| formula | space group | observed | method | result |
|---|---|---|---|---|
| D019 Ti3In | P63/mmc | - | PBE | formation energy -0.14 eV per atom |
| CsLuCl4 | P2/c | - | PBE | average volume per atom 38.2 Å³/atom |
| PbU2O4Cl4 | P2/m | - | r2SCAN+rVV10 | mass per unit volume 5.81 g/cm3; decomposition energy ΔE_d (compound minus competing phases) 35 meV/atom; cohesive energy 5.50 eV per atom |
| TiSi2 | Pnma | TiSi2 (Fddd): formation enthalpy -171 kJ/mol (solute-solvent drop calorimetry) | PBE | formation energy -0.48 eV per atom |
| MgBrF | Cm | - | r2SCAN+rVV10 | average volume per atom 19.8 Å³/atom |
| W2TeSeS2 | Pmn21 | - | vdW-DF3-opt2 | calculated E_g (freestanding monolayer) 1.52 eV |
| NiMnI | P4/nmm | - | r2SCAN+rVV10 | formation energy 0.00 eV per atom |
| elpasolite Cs2NaYBr6 | Fm-3m | volume 36.12 Å³/atom (diffraction) | PBE | average volume per atom 38.0 Å³/atom |
| Zn2B2O5 | C2/c | - | r²SCAN | shear modulus 19 GPa; modulus of elasticity 53 GPa |
| niobium dioxide (NbO2) | I41/amd | - | r²SCAN | magnetic moment per atom 0.00 μB per atom |
| KNbV2O8 | Pnma | - | r2SCAN+rVV10 | magnetic moment per atom 0.00 μB per atom |
| lanthanum trihydride (LaH3) | P63cm | LaH3 (Fm-3m): optical gap 1.87 eV | G₀W₀@r2SCAN | minimum direct G0W0 band gap (r2SCAN starting point) 1.75 eV; E_g,dir − E_g (G0W0 on r2SCAN) 0.00 eV |
| Li3MnFe2F12 | I41md | - | HSE06 | formation energy -2.82 eV per atom |
| LuAgAu2O4 | P-1 | - | vdW-DF3-opt2 | mass per unit volume 10.03 g/cm3; decomposition energy ΔE_d (compound minus competing phases) 89 meV/atom |
| Pr2Co2SiC | Immm | - | PBE | bulk elastic modulus 110 GPa |
| Na2Li3CuO4 | C2/m | - | HSE06 | calculated band gap 2.58 eV |